First-principles data

r²SCAN run on Ag2Ca2Zn [Immm, no. 71] finished: E_form = -0.29 eV/atom
G0W0@r²SCAN (with r²SCAN's spin-orbit coupling added) run on AlGa2N3 [Cmc21, no. 36] finished: calculated direct bandgap E_g,dir (G0W0 with SOC) = 4.42 eV, calculated difference between the direct and fundamental band gaps (G0W0+SOC) = 0.00 eV
r²SCAN+rVV10 run on LiIn7Te4Se16 [I-4] finished: V/N = 27.9 Å³/atom
r²SCAN run on Ce2NiRh3 [R-3m, no. 166], (10-17) surface plane finished: surface formation energy = 1.55 J/m2
HSE06 run on chalcopyrite copper gallium ditelluride finished: calculated E_gap = 1.37 eV; vs lab value: band gap = 1.2 eV (chalcopyrite, 300 K)
r²SCAN run on AlPt2Zn [P4/mmm, no. 123], (101) surface plane finished: surface formation energy = 1.50 J/m2
r²SCAN run on CuNTi2 [Cmcm, no. 63], (150) surface plane finished: surface formation energy = 1.79 J/m2
r²SCAN run on Ag2CdIn2S5 [C2221, no. 20] finished: V/N = 24.8 Å³/atom
HSE06 run on AlBiCd2O6 [R3, no. 146] finished: calculated E_gap = 2.17 eV
r²SCAN+D4 run on Br2Li4O [I4/mmm, no. 139] finished: K_0 = 36 GPa
an estimate of Ce³⁺'s light (r²SCAN+U ΔSCF and a learned potential's force constants, scaled to measurement) run on C3A (Ca3Al2O6) [R-3, no. 148] (remark: in a strongly distorted host) finished: estimated photon energy of 5d → 4f emission from trivalent cerium = 2.58 eV
r²SCAN+rVV10 run on Ag3SiTe4 [I-42m, no. 121] finished: E_form = -0.05 eV/atom
r²SCAN run on NaNb2O7Sr2 [I4/mmm, no. 139], (001) surface plane finished: surface formation energy = 0.78 J/m2
HSE06 run on ZnIn2GeN4 [Pc] finished: calculated E_gap = 1.66 eV
r²SCAN run on CuV2 [Immm, no. 71] finished: E_form = 0.14 eV/atom
r²SCAN run on Al2Hf6N [Fm-3m, no. 225], dilute Ni impurity finished: nickel heat of solution = 0.32 eV, heat of solution of nickel at its solubility limit = 1.49 eV, ΔV per Ni atom = -4.1 Å^3
r²SCAN+rVV10 run on erbium vanadate (ErVO4) [I41/a, no. 88] (remark: 4f moments left out) finished: net spin moment = 0.00 μB/atom
r²SCAN run on Co3In2 [R-3m, no. 166], (01-12) surface plane finished: surface formation energy = 1.16 J/m2
r²SCAN+U run on Fe2Ge3O8 [C2/m], (100) surface finished: E_ads (H2O, metal/metalloid ion site) = -0.86 eV, E_ads (NH3, metal/metalloid ion site) = -1.11 eV, relative energy of adsorption ΔE_ad(H2O) − ΔE_ad(NH3) at a surface metal or metalloid ion = 0.25 eV
r²SCAN run on Cu3Li2Zn [R-3m, no. 166] finished: net spin moment = 0.00 μB/atom
r²SCAN+rVV10 run on CrB-type strontium monosilicide [Cmcm, no. 63] finished: V/N = 27.4 Å³/atom; vs lab value: volume = 27.64 Å³/atom (diffraction)
r²SCAN run on O7Pr3Sb [Cmcm, no. 63] (remark: 4f moments left out) finished: net spin moment = 0.00 μB/atom
r²SCAN run on NpO12Sm6 [R-3, no. 148] (remark: 4f moments left out; the magnetic order is undecided) finished: net spin moment = 0.05 μB/atom
the study of doping limits (r²SCAN+rVV10, against HSE06's band edges) run on AlSb3Sr3 [Cmce, no. 64] finished: n-type Fermi-level limit below E_C = -0.104 eV, p-type doping limit above the VBM = -0.09 eV
HSE06 run on ThSiO4 [P21/c] finished: calculated minimum direct energy gap = 7.03 eV
r²SCAN+rVV10 run on Ag2CuS4Sn [I-42m, no. 121], (001) surface plane finished: surface formation energy = 0.64 J/m2
r²SCAN run on La4Te3S [R-3m], (01-18) surface finished: r²SCAN adsorption energy E_ads of molecularly adsorbed H2O = -0.71 eV
r²SCAN+rVV10 run on Al5As3S3 [Pmm2], (010) surface (remark: from the mean of two faces 1.0 eV apart) finished: depth of the conduction band minimum below the vacuum level in semilocal DFT = 4.04 eV, semilocal ionisation potential IP = E_vac − E_V = 5.91 eV
r²SCAN run on Ba7MoNb4O20 [P3m1, no. 156] finished: ρ_calc = 5.84 g cm⁻³, formation energy ΔE_cp relative to the most competing phases = 7 meV/atom, atomization energy per atom = 6.31 eV/atom
r²SCAN run on N4Nb2Sm [Pnma, no. 62], (001) surface plane finished: surface formation energy = 1.41 J/m2
r²SCAN run on MoScSi [Pnma, no. 62], (210) surface plane finished: electron work function = 4.30 eV
a hydrogen-like model (on r²SCAN's band mass) run on BeGeAsP [Cc], B on Be's site (remark: a hydrogen-like estimate) finished: donor level below the CBM (HSE06) = 0.04 eV, deepest defect transition level measured from the nearer of the VBM and CBM (HSE06) = 0.04 eV